DFT (r2SCAN) run on LaPt2Si (space group Cmcm, orthorhombic) finished: energy of formation = -1.23 eV/atom
DFT (r2SCAN) run on ThTi2O6 (space group P-31m, trigonal) finished: energy of formation = -3.60 eV/atom; vs observed: ThTi2O6 (C2/m): formation enthalpy = -3097 kJ/mol (298 K, oxide melt drop solution calorimetry)
r2SCAN+rVV10 run on HgCd2Se2S (space group Cmc21), (110) surface finished: surface energy = 0.37 J/m2
DFT (r2SCAN) run on NbRhSn half-Heusler (1 1 0) finished: work function = 4.30 eV
diffusion Monte Carlo on cohesion (with LDA's fixed nodes) run on BaSrSiSe4 (space group P21/m) finished: cohesive energy by diffusion Monte Carlo = 4.37 eV per atom
DFT (r2SCAN) run on Ti2Ge3 (1 5 0) (space group Cmce, orthorhombic) finished: work function = 4.32 eV
G0W0@HSE06 run on zinc-blende ZnS (space group F-43m) finished: least direct gap by G0W0 from HSE06 = 4.04 eV, excess of the least direct gap over the band gap by G0W0 from HSE06 = 0.00 eV; vs observed: band gap = 3.7 eV (zinc blende)
DFT (r2SCAN) run on cubic ZrO2 (space group Fm-3m) finished: energy of formation = -3.69 eV/atom; vs observed: ZrO2 (phase not stated): formation enthalpy = -1100.6 kJ/mol, or -3.8023 eV/atom (298 K)